With r2SCAN+rVV10, we obtain for Y2FeS4 (Pnma) a crystal density of 4.16 g/cc, an energy relative to competing phases of 68 meV/atom and a cohesive energy of the solid of 5.52 eV per atom.
Calculations on RbCuFe2Se4 (P31) with HSEsol yield a maximum local moment m_max of 3.67 μB and a magnetization of 0.00 T.
With r2SCAN+rVV10, we obtain for Ru2O5 (C2221) a volume per atom of 10.4 Å³ per atom.
With HSE06, we obtain for Fe6SeO12 (R-3) a calculated VBM–CBM gap of 3.07 eV.
Calculations on AsS (arsenic(II) sulfide) (C2/m) with r2SCAN+rVV10 yield an enthalpy of formation of -0.10 eV per atom. Experiment gives AsS (P21/c) a formation enthalpy of -34.5 kJ/mol, or -0.179 eV per atom (at 298 K, by fluorine bomb calorimetry).
With r²SCAN, we obtain for YZr2NbO8 (I-42m) an enthalpy of formation of -3.57 eV per atom.
With r2SCAN+rVV10, we obtain for SnNbF6 (Immm) an enthalpy of formation of -2.98 eV per atom.
Calculations on Ba3Mn2O8 (barium hypomanganate) (R-3m) with r2SCAN+U yield a crystal density of 5.33 g/cc and an energy relative to competing phases of 0 meV/atom. Experiment gives Ba3Mn2O8 (R-3m) a density of 5.25 g/cm³.
Calculations on Al3O4 (C2/m) with r²SCAN yield a volume per atom of 11.7 Å³ per atom.
Calculations on PtHfTeSe6 (P3m1) with r²SCAN yield an enthalpy of formation of -0.65 eV per atom.
With PBEsol+DMFT at 600 K with a fixed double counting, we obtain for MgMn4AlB4 (Pmmm) (double counting: fixed, bands: pbesol, kelvin: 600) a magnetic-ion share of the DMFT DOS at the gap edge where that share is smaller (0 if gapless or if a wide band sets the gap) of 0.00 %.
With r²SCAN, we obtain for NbGe5 (P1) an enthalpy of formation of 0.16 eV per atom.
With r2SCAN+rVV10, we obtain for Ti2AsF (P4/mmm) a calculated VBM–CBM gap of 0.00 eV.
Calculations on LaMg2MnP3 (P63/mmc) with r2SCAN+rVV10 yield a calculated minimum direct energy gap of 0.69 eV.
Calculations on ZrMo2O6 (P21/c) with r²SCAN yield an enthalpy of formation of -2.63 eV per atom.
Calculations on Ti2Mo3Al5 (Pmmm) with r²SCAN yield a magnetic moment per atom of 0.00 μB/atom.
With r²SCAN, we obtain for Hf6Zr2C (R-3m) a volume per atom of 20.6 Å³ per atom.
Calculations on MnGa (Pmma) with r²SCAN yield a maximum local moment m_max of 3.49 μB, a magnetization of 0.00 T, an absolute spin polarisation at the Fermi level of 0.00 % and an E(lowest non-FM order) − E(FM) of -75 meV per magnetic atom. In the lab, MnGa (L1_0, P4/mmm) shows a saturation magnetisation of 0.78 T.
With r²SCAN, we obtain for Ca2Cu2Te3 (C2/m) a crystal density of 5.08 g/cc, an energy relative to competing phases of 38 meV/atom and a cohesive energy of the solid of 3.77 eV per atom.
With r²SCAN, we obtain for NaSbO3 (sodium metaantimonate) (I41) a volume per atom of 15.9 Å³ per atom. Experiment gives NaSbO3 (R-3) a volume of 12.92 Å³/atom (diffraction).
Calculations on Ni2O3 (R-3) with r2SCAN+U yield a crystal density of 6.04 g/cc and an energy relative to competing phases of 41 meV/atom. Measurements on Ni2O3 (phase not stated) find a density of 4.83 g/cm³.
Calculations on NdYSc2O6 (I-4m2) with r²SCAN (remark: 4f moments left out) yield a magnetic moment per atom of 0.00 μB/atom.
With r2SCAN+rVV10, we obtain for ZnGeSiO5 (C2/c) a calculated minimum direct energy gap of 3.87 eV.
With r2SCAN+U, we obtain for Zn2FeScO5 (Pnma) an enthalpy of formation of -2.32 eV per atom.